Benchmark for matlockite-type PrOCl

Volume
- calculated, DFT-PBE: 18.83 Å³/atom
- calculated, r²SCAN+rVV10: 18.83 Å³/atom
- calculated, PET-OMat-S (machine-learned potential): 19.3 Å³/atom
- calculated, DFT-r2SCAN: 19.05 Å³/atom
- lab: 18.63 Å³/atom (diffraction)

Lattice constant a
- calculated, DFT-PBE: 4.047 Å
- lab: 4.051 Å (PbFCl type, 298 K)
- lab: 4.04 Å (PbFCl type)
- lab: 4.053 Å

Formation energy
- calculated, DFT-r2SCAN: -3.386 eV/atom
- calculated, r²SCAN+rVV10: -3.443 eV/atom
- lab: -242 kcal/mol, or -3.5 eV/atom (formation enthalpy, 298 K)
- lab: -1014 kJ/mol, or -3.502 eV/atom (formation enthalpy, powder, average of published experimental values)
- lab: -1014 kJ/mol, or -3.503 eV/atom (formation enthalpy, 298 K)

Lattice constant c
- calculated, DFT-PBE: 6.899 Å
- lab: 6.81 Å (diffraction)
- lab: 6.802 Å (PbFCl type, 298 K)
- lab: 6.799 Å
- lab: 6.79 Å (PbFCl type)